Computed values

formula & space group & system & method & result & measured \\
\hline
tetragonal Co-Ni-Ru compound Co$_2$NiRu$_5$ & I4/mmm & - & r2SCAN & enthalpy of formation 0.2 eV atom⁻¹ & - \\
rhombohedral AsIRa$_2$ & R$\bar{3}$m & uniaxial strain ε = -3% along [11$\bar{2}$0] & PET-MAD-S 1.6 (machine-learned potential) & average volume per atom 47 A^3/atom & - \\
Heusler Cu$_2$InSc & - & biaxially strained by -2% in the (001) plane & r2SCAN & average volume per atom 16 A^3/atom & unstrained Cu2InSc (Fm-3m): volume = 16.09 Å³/atom (diffraction) \\
trigonal La$_3$O$_2$S & P$\bar{3}$m1 & - & HSE06 & average volume per atom 19 A^3/atom & - \\